Calculated properties

* AuInO2 (R-3m), (10-10) surface, 4.8 Å film: r2SCAN meta-GGA computed VBM–CBM gap 0.0 eV
* 1T-SnSe2 (P-3m1): r2SCAN+rVV10 computed VBM–CBM gap 0.6 eV [experimental value: optical gap 1.21 eV (300 K, piezoreflectance)]
* orthorhombic BaCl2(001) surface, 18.7 Å film: DFT (PBEsol) computed VBM–CBM gap 5.0 eV
* orthorhombic WMo2(001) surface (Fmmm, no. 69), 20.2 Å film: DFT (PBE) computed VBM–CBM gap 0.0 eV
* millerite (NiS) (R3m), (11-20) surface, 18.8 Å film: optB86b-vdW computed VBM–CBM gap 0.0 eV [experimental value: bulk NiS (hexagonal NiAs-type, low-temperature phase, P63/mmc): band gap 0.15 eV (single crystal, optical reflectivity)]
* rhombohedral RuCoAl4(11-20) surface (R-3m, no. 166), 6.1 Å film: DFT (PBE) computed VBM–CBM gap 0.0 eV
* scheelite-type ZrGeO4: DFT (PBE) computed VBM–CBM gap 3.8 eV
* cubic ordered Ba0.5Sr0.5HfO3 (Fm-3m, no. 225): TPSS computed VBM–CBM gap 3.7 eV
* rhombohedral ordered InGa0.5Al0.5O3 (R3, no. 146): TPSS computed VBM–CBM gap 2.5 eV
* GaAl2PAs2 (Imm2): HSE06@PBE computed VBM–CBM gap 2.2 eV
* alpha-quartz SiO2(0001) surface (P3_221, no. 154), 11.0 Å film: PBE+D3(BJ) computed VBM–CBM gap 3.8 eV [experimental value: bulk SiO2 (α-quartz, P3121): band gap 8.9 eV]
* R-phase BiFeO3: DFT-LDA (remark: not the ground state) computed VBM–CBM gap 0.0 eV
* Ga5N2Sb3 (C2): DFT (PBEsol) computed VBM–CBM gap 0.0 eV
* orthorhombic ordered Sc0.25In0.5Ga0.25N (Cmmm, no. 65): DFT (PBE) computed VBM–CBM gap 0.5 eV
* orthorhombic LaAlO3 (Imma, no. 74): HSE06@PBE computed VBM–CBM gap 5.6 eV [experimental value: LaAlO3 (rhombohedral perovskite, R-3c): band gap 5.5 eV (single crystal, 300 K, VUV optical absorption)]
* monoclinic Nb2Cr2CN(010) surface (P2_1/m, no. 11), 6.1 Å film: r2SCAN meta-GGA computed VBM–CBM gap 0.0 eV